First-principles data

Ta₂O₅ (Cmmm) by DFT-PBE → formation energy per atom -2.97 eV atom⁻¹; vs expt.: Ta2O5 (phase not stated): formation enthalpy = -2100 kJ/mol (298 K)
Ba₂SrRu₃O₉ (P4/mmm) by DFT-PBEsol → formation energy per atom -1.86 eV atom⁻¹
LiF by SevenNet-0 (machine-learned potential) → formation energy per atom -2.91 eV atom⁻¹; vs expt.: formation enthalpy = -616.9 kJ/mol (298 K, NIST-JANAF thermochemical tables)
bracewellite (HCrO₂) by DFT (LDA) → formation energy per atom -1.88 eV atom⁻¹; vs expt.: Cr2O3(H2O) (phase not stated): formation enthalpy = -360 kcal/mol (298 K)
brownmillerite Sr₂In₂O₅ by MACE-MPA-0+D3(BJ) (machine-learned potential) → formation energy per atom -2.34 eV atom⁻¹
D03 Fe₃Ga (Fm-3m) by DFT-PBEsol → formation energy per atom -0.13 eV atom⁻¹
Pt₂Se₃Te (P3m1) by r2SCAN+rVV10 (remark: doubtful: it includes the strain energy of another functional's geometry) → formation energy per atom -0.41 eV atom⁻¹
NaSrCo2F7 (Imma) by PBE+U → formation energy per atom -2.99 eV atom⁻¹
PbSi₅N₈ (I-4) by PET-OMat-S (machine-learned potential) → formation energy per atom -0.61 eV atom⁻¹
AlInP₂ (P4/mmm) by DFT (LDA) → formation energy per atom -0.14 eV atom⁻¹
V₂SnSiH₂ (Pmm2) by DFT-PBEsol → formation energy per atom -0.15 eV atom⁻¹
W₂TaMoP₄ (P-6m2) by MACE-MPA-0 (machine-learned potential) → formation energy per atom -0.58 eV atom⁻¹
YSc2InN4 (P4/mmm) by MACE-MPA-0 (machine-learned potential) → formation energy per atom -1.27 eV atom⁻¹
W₂Re₂S₅Se₃ (P3m1) by PBE+D3(BJ) → formation energy per atom -0.56 eV atom⁻¹
Ga₄Se₃Te₃, isolated sheet by PET-OMAD-S (machine-learned potential) → formation energy per atom -0.29 eV atom⁻¹
CuPt-ordered In₂AsSb by DFT-PBEsol → formation energy per atom -0.11 eV atom⁻¹
Sc₃AlO₆ (R3) by DFT-PBEsol → formation energy per atom -3.44 eV atom⁻¹
HfTa2NbC4 (Cm) by DFT-r2SCAN → formation energy per atom -0.86 eV atom⁻¹
AuSi₂Sb₂ (C2/c) by DFT-PBEsol → formation energy per atom 0.12 eV atom⁻¹
Zr₃TaTi₄Si₈ (Pmm2) by revPBE → formation energy per atom -0.47 eV atom⁻¹
CsNbO₃ (P4mm) by DFT-PBEsol (remark: doubtful: it includes the strain energy of another functional's geometry) → formation energy per atom -2.53 eV atom⁻¹
InGaSe2 (R3m) by r2SCAN+D4 (remark: doubtful: it includes the strain energy of another functional's geometry) → formation energy per atom -0.64 eV atom⁻¹
NbTaAl₆ (Cmmm) by MACE-MPA-0 (machine-learned potential) → formation energy per atom -0.39 eV atom⁻¹
AgCdMnF6 (C2/c) by PBE+U → formation energy per atom -2.31 eV atom⁻¹